| Crystal | Space group | Case | Theory | Remark | Result | observed |
|---|---|---|---|---|---|---|
| BaSrHfTiO$_6$ | Pmm2 | - | GW (G0W0 from PBE) | - | calculated electronic band gap 4.27 eV | - |
| wurtzite CdTe | P63mc | at 1.5 GPa | DFT (PBEsol) | - | cell volume per atom 32.8 Å³/atom | CdTe (F-43m) at ambient pressure: volume 34.01 Å³/atom (diffraction) |
| monoclinic ZrO$_2$ | P2$_1$/c | - | DFT (PBEsol) | - | heat of formation -3.56 eV atom⁻¹ | formation enthalpy -261.5 kcal/mol (monoclinic, 298 K) |
| VCo4Si10 | I4/mmm | - | DFT (PBE) | doubtful | maximum local spin moment 0.598 μ_B | - |
| Sn$_3$S$_2$Se | Immm | - | optB88-vdW | - | cell volume per atom 26.7 Å³/atom | - |
| Li$_4$NCl | R$\bar{3}$m | -3% biaxial strain in the (0001) plane | GLLB-SC | - | m$_e$* 0.48 mₑ | - |
| LaHgAl$_3$ | I4mm | - | rev-vdW-DF2 | - | cell volume per atom 21.8 Å³/atom | - |
| W$_2$Mo$_2$S$_7$Se | Pm | -2.4% biaxial strain in the (001) plane | PET-OMAD-S+D3(BJ) (machine-learned potential) | - | cell volume per atom 16.1 Å³/atom | - |
| Ge2SSe | Pmc21 | - | rev-vdW-DF2 | - | energy difference ΔE with respect to the Pmn21 ordered configuration 0.249 meV per atom | - |
| Sc$_2$F$_3$Br$_3$ | R3 | - | PBE+D3(BJ) | - | m$_e$* 2.94 mₑ | - |
| Ga$_2$PAs | Cm | -1.6% uniaxial strain along [001] | DFT (PBEsol) | - | m$_e$* 0.16 mₑ | - |
| PbHfO$_3$ | P4mm | +1.6% uniaxial strain along [001] | DFT (PBE) | - | calculated electronic band gap 2.29 eV | unstrained PbHfO3 (perovskite, Pbam): band gap 3.4 eV (optical measurement) |
| PdPt$_3$Ge$_2$Si$_2$ | Pm | - | DFT (PBE) | - | near-Fermi-level density of states (DOS, window half-width ≈ 0.2 eV) 0.257 states/eV per atom | - |
| Mn2SeTe | P-6m2 | - | DFT-LDA | - | lowest Γ-point phonon frequency excluding acoustic modes (imaginary reported as negative) 113.8 cm-1 | - |
| HfTe$_2$ | P$\bar{3}$m1 | +2% biaxial strain in the (0001) plane, other dimensions held | PBE+D3(BJ) | - | calculated electronic band gap 0.00 eV | - |
| In2GaAlN4 | Cm | - | DFT (PBE) | - | cell volume per atom 13.5 Å³/atom | - |
| rocksalt ZrC | Fm$\bar{3}$m | - | DFT (PBE) | - | cell volume per atom 13.1 Å³/atom | volume 12.98 Å³/atom (298 K, diffraction) |
| GaAlAsBi | I2$_1$2$_1$2$_1$ | -2% biaxial strain in the (001) plane | r2SCAN meta-GGA | - | calculated electronic band gap 0.43 eV | - |
| 4H-SiC | P6$_3$mc | - | GW (G0W0 from PBE) | - | calculated E$_g$^dir 4.283 eV | SiC (cubic, F-43m): smallest direct gap 6.0 eV (300 K) |
| KMnBi | P4/nmm | - | r2SCAN meta-GGA | - | theoretical density 5.340 g/cm3; ⟨d$_{NN}$⟩ 3.120 Å; lattice parameter a 4.761 Å; length of lattice vector c 8.315 Å; average nearest-neighbor distance at the 8-coordinate K site 3.652 Å | a = 4.747 Å (295 K, neutron powder diffraction) |
| InGa$_2$Al$_2$N$_5$ | Cm | - | HSE06@PBE | - | calculated E$_g$^dir 2.882 eV | - |
| In$_5$P$_4$Sb | Imm2 | - | GFN1-xTB (tight binding) | - | cell volume per atom 27.8 Å³/atom | - |
| PbSi$_3$C$_2$Ge$_2$ | Pm | - | vdW-DF-cx | doubtful: it includes the strain energy of another functional's geometry | heat of formation 0.23 eV atom⁻¹ | - |
| CuCl$_2$ | - | two-dimensional crystal, -3% uniaxial strain in its plane, at right angles to a shortest lattice vector | r2SCAN meta-GGA | doubtful | ionization potential (IP) 7.10 eV | - |